formula  symmetry  theory  remark  result  observed
hexagonal Ni3Os5  #187  r2SCAN  -  formation energy from the elements 0.15 eV atom⁻¹  -
monoclinic AsClCu2O4  #11  r2SCAN  -  V/N 14.1 Å³/atom  volume = 13.96 Å³/atom (diffraction)
CrMoH2Cl4  P4/m  r2SCAN  -  magnetization μ_0M (r2SCAN) 0.00 T  -
YAlO3  Pnma  r2SCANh  -  calculated band gap 7.20 eV  -
monoclinic Eu2O5Ti  #11  r2SCAN  -  density 6.39 g/cm³; cohesive energy (E_coh) 6.20 eV atom⁻¹  -
triclinic K2Pt3Sb  #2  r2SCAN+rVV10  -  net magnetic moment μ 0.00 μB per atom  -
rhombohedral CdSbTe3Tl  #160  r2SCAN+rVV10  -  net magnetic moment μ 0.00 μB per atom  -
orthorhombic GeHfS3  #62  r2SCAN+rVV10  -  formation energy from the elements -1.20 eV atom⁻¹  -
orthorhombic As4Cs2Fe3Na  #72  r2SCAN  -  formation energy from the elements -0.42 eV atom⁻¹  -
monoclinic lithium metahafnate  #15  GW (G₀W₀@r2SCAN)  -  calculated band gap 6.86 eV  -
monoclinic Au3C6CoKN6  #5  r2SCAN  -  density 4.62 g/cm³; cohesive energy (E_coh) 5.16 eV atom⁻¹  KCo(Au(CN)2)3 (trigonal, P312): density = 4.48 g/cm³ (single crystal, measured density)
KLuCr2O8  I-4  r2SCAN  -  formation energy from the elements -2.31 eV atom⁻¹  -
hexagonal BPt2Tb  #180  PBE  -  V/N 16.6 Å³/atom  -
rhombohedral CuF4Sr  #148  PBE  -  calculated minimum direct band gap 1.19 eV  -
LuScCuGa  P4/nmm  PBEsol  -  net magnetic moment μ 0.00 μB per atom  -
monoclinic LB4  #5  r2SCAN  -  V/N 9.7 Å³/atom  Li2B4O7 (I41cd): volume = 8.89 Å³/atom (diffraction)
orthorhombic LaO6OsTi  #35  r2SCAN  -  V/N 12.9 Å³/atom  -
orthorhombic Al2LiRbSe4  #46  HSEsol  -  calculated band gap 3.73 eV  -
tetragonal Al2PbTe4  #97  DD-r2SCANH with spin-orbit coupling  -  DD-r²SCANH direct–fundamental gap difference Eg,dir − Eg 0.07 eV  -
monoclinic CuFeO5V  #15  r2SCAN+U  -  max. AM spin splitting 0.38 eV; mean altermagnetic spin-splitting energy ⟨ΔE⟩ 0.072 eV; energy gain of the most stable altermagnetic configuration over the lowest non-altermagnetic one 15.2 meV per magnetic atom  -
monoclinic C5Sc2V3  #12  PBE  -  V/N 10.2 Å³/atom  -
tetragonal FFeO3Sr2  #123  r2SCAN linear response, mean field  -  mean-field T_N from linear-response exchange constants 1273 K  -
KHoBeF6  P21/m  r2SCAN+rVV10  4f moments left out  net magnetic moment μ 0.00 μB per atom  -
monoclinic AsCl4Hg4  #12  r2SCAN+rVV10  -  V/N 26.8 Å³/atom  -